First-principles data

compound & symmetry & case & method & calculated band gap [eV] & experiment \\
\hline
LaV$_{0.75}$As$_{0.25}$O$_4$ & No. 14 & configurationally random alloy & HSE06 & 5.2 & - \\
Cd$_{0.25}$Mg$_{0.75}$GeAs$_2$ & No. 122 & configurationally random alloy & HSE06 & 1.3 & - \\
Pb0.756Sr0.244Se & Fm-3m & random alloy & HSE06 & 1.6 & - \\
AgIn$_{0.5}$Ga$_{0.5}$Te$_2$ & No. 122 & configurationally random alloy & HSE06 & 1.1 & AgIn0.5Ga0.5Te2 (alloy, I-42d): band gap = 1.12 eV (film, 295 K, optical absorption edge) \\
AlSb0.745As0.255 & F-43m & random alloy & HSE06 & 1.7 & - \\
LuNb$_{0.9}$Ta$_{0.1}$O$_4$ & No. 15 & configurationally random alloy & HSE06 & 5.2 & - \\
Lu1.8Sc0.2Si2O7 & C2/m & random alloy & HSE06 & 6.6 & - \\
CuIn$_{0.233}$Rh$_{0.767}$O$_2$ & No. 166 & configurationally random alloy & HSE06 & 2.5 & - \\